Calculated properties

Experiment gives FePd3 (Pm-3m) a formation enthalpy of -63.99 kJ/mol (high-temperature direct synthesis calorimetry). With SevenNet-l3i5 (machine-learned potential), we obtain for FePd3 (I4/mmm, No. 139) a formation energy of -0.06 eV/atom.
With PET-OMat-S (machine-learned potential), we obtain for Lu4P3Sb (Cmmm, No. 65) a formation energy of -1.39 eV/atom.
With WC, we obtain for ZnV2O6 (Amm2) a formation energy of -2.24 eV/atom.
With HSE06, we obtain for half-Heusler HfPtGe a formation energy of -1.15 eV/atom.
Calculations on NaScS2 (P-3m1, No. 164) with r²SCAN yield a formation energy of -2.00 eV/atom.
Calculations on Al2PBi (I-42d, No. 122) with PBEsol yield a formation energy of -0.19 eV/atom.
With r²SCAN, we obtain for BaCuInSn (R3m, No. 160) a formation energy of -0.38 eV/atom.
Calculations on Li2BaCdSb2 (C2/m) with PET-OMAD-S+D3(BJ) (machine-learned potential) yield a formation energy of -0.71 eV/atom.
Calculations on Pb2HgS2Se (P-3m1, No. 164) with r²SCAN yield a formation energy of -0.46 eV/atom.
With PBEsol, we obtain for Cs4I3F (Pm-3m) a formation energy of -1.81 eV/atom.
Calculations on Hg4Be3Se2Te5 (R3m, No. 160) with LDA (remark: doubtful: it includes the strain energy of another functional's geometry) yield a formation energy of -0.16 eV/atom.
With PBEsol, we obtain for Ca4Zr3PbO12 (Im-3m, No. 229) a formation energy of -2.77 eV/atom.
With PBEsol, we obtain for YSc2InN4 (I4/mmm, No. 139) a formation energy of -1.41 eV/atom.
Calculations on ZnNiH3 (Pm-3m, No. 221) with MS1 yield a formation energy of 0.31 eV/atom.
With SevenNet-l3i5 (machine-learned potential), we obtain for ZnHfO3 (R-3) a formation energy of -2.60 eV/atom.
With PET-OMat-S+D3(BJ) (machine-learned potential), we obtain for CsBiSTe (R3m, No. 160) a formation energy of -0.74 eV/atom.
Calculations on K3F2Br (Immm, No. 71) with SevenNet-0 (machine-learned potential) yield a formation energy of -2.42 eV/atom.
Calculations on TiMnSb (P4/nmm, No. 129) with MS0 yield a formation energy of -0.32 eV/atom.
Calculations on CaAg2Ge2 (I4/mmm) with WC (remark: doubtful: it includes the strain energy of another functional's geometry) yield a formation energy of -0.35 eV/atom.
Calculations on Ca3SeC3 (P-6m2, No. 187) with PBEsol yield a formation energy of -0.61 eV/atom.
With PBEsol, we obtain for CdAu2GeS2Se2 (C2, No. 5) a formation energy of -0.25 eV/atom.
Calculations on Cd3SnSe4 (Pm-3m, No. 221) with HSE06 (remark: doubtful: it includes the strain energy of another functional's geometry) yield a formation energy of -0.54 eV/atom.
With MS2, we obtain for TiPtS2Se2 (P3m1, No. 156) (remark: doubtful: it includes the strain energy of another functional's geometry) a formation energy of -0.81 eV/atom.
Calculations on Ca2BiBr (R-3m) with r²SCAN yield a formation energy of -1.53 eV/atom.
With vdW-DF2, we obtain for La5In (P4/mmm, No. 123) a formation energy of -0.14 eV/atom.
Calculations on Ga4PAs3 (Amm2) with r²SCAN yield a formation energy of -0.47 eV/atom.
Calculations on TaB2F8 (C2/m) with r2SCAN+D3(BJ) yield a formation energy of -2.50 eV/atom.
Calculations on B3 BeTe with PBEsol yield a formation energy of -0.35 eV/atom.
Calculations on LiBiF6 (P312, No. 149) with HSE06 yield a formation energy of -2.21 eV/atom.
With HSE06, we obtain for MgZnCd2S2Se2 (Pm) a formation energy of -0.96 eV/atom.
Calculations on InGaAsSb (Pmn21, No. 31) with PET-OMat-S (machine-learned potential) yield a formation energy of -0.17 eV/atom.
With MS-PBEl, we obtain for BSi2P (I-42d, No. 122) a formation energy of -0.18 eV/atom.